{"formula": "PtNiSi2", "sg": "Pmn21", "xc": "PET-OMat-S (machine-learned potential)", "formation energy per atom [eV atom⁻¹]": -0.55}
{"formula": "B5P3Sb2", "sg": "No. 160", "xc": "PBE0", "calculated band-gap energy [eV]": 1.55}
{"formula": "AlGaIn2O6", "sg": "No. 8", "xc": "PBE", "hole effective mass (harmonic mean over directions) [m_0]": 3.711}
{"formula": "TiSn3O6", "sg": "P4/mmm", "xc": "LDA", "formation energy per atom [eV atom⁻¹]": -1.93}
{"formula": "InScN2", "sg": "No. 156", "xc": "PET-OMAD-S+D3(BJ) (machine-learned potential)", "remark": "without LO-TO splitting", "ω_max(Γ) [1/cm]": 581}
{"formula": "CoSe", "sg": "No. 194", "case": "+1.5% uniaxial strain along [0001]", "xc": "PBE+rVV10L", "calculated band-gap energy [eV]": 0.00}
{"formula": "TaTiSi2", "sg": "Cmmm", "xc": "PBE", "average DOS within approximately ±0.2 eV of the Fermi level [states/eV per atom]": 0.552}
{"formula": "NiFe", "sg": "No. 221", "xc": "PBE", "formation energy per atom [eV atom⁻¹]": 0.08}
{"formula": "anatase TiO2", "sg": "No. 141", "case": "-1% uniaxial strain along [001]", "xc": "LDA", "remark": "without LO-TO splitting", "ω_max(Γ) [1/cm]": 638, "measured": "unstrained TiO2 (anatase, I41/amd): highest zone-centre phonon 639 cm⁻¹ (powder, Raman)"}
{"formula": "SnSi11", "sg": "No. 156", "case": "-0.75% biaxial strain in the (0001) plane", "xc": "GFN1-xTB (tight binding)", "atomic volume [Å³/atom]": 22.5}
{"formula": "MoW", "sg": "No. 74", "case": "started as C2/m", "xc": "PET-MAD-S 1.6 (machine-learned potential)", "structural energy difference relative to the Imma form [meV atom⁻¹]": 0.00}
{"formula": "GeO2", "sg": "No. 56", "case": "+4.5% biaxial strain in the (001) plane", "xc": "rigid-ion Morse (force field)", "strain energy [meV atom⁻¹]": 30.13, "avg. in-plane stress (+ = tension) [GPa]": 6.985}